DFT results

| compound | space group | functional | cell volume per atom [Å3/atom] | measured |
|---|---|---|---|---|
| hexagonal Y2Fe5Ni3B2 | No. 183 | r²SCAN | 12.9 | - |
| cubic ordered ScIn0.5Al0.5 | No. 225 | r²SCAN | 20.8 | - |
| monoclinic Co3(BO3)(PO4) | No. 8 | r²SCAN+U | 11.1 | volume = 11.00 Å³/atom (diffraction) |
| Fe4Ni | Fmmm | r²SCAN | 11.5 | - |
| trigonal SrCo2F6 | No. 162 | r²SCAN+U | 14.3 | - |
| monoclinic ThFeAl | No. 12 | r²SCAN | 19.8 | - |
| rhombohedral CsPt2S3 | No. 166 | r²SCAN | 26.0 | - |
| tetragonal CaNi4As3 | No. 123 | r²SCAN | 15.1 | - |
| MnFe7 | I4/mmm | r²SCAN | 12.2 | - |
| tetragonal RhAl8 | No. 139 | r²SCAN | 15.3 | - |
| monoclinic Y2Cl3 | No. 12 | r²SCAN | 26.3 | - |
| D019 Co3Pt | P63/mmc | r²SCAN | 12.0 | - |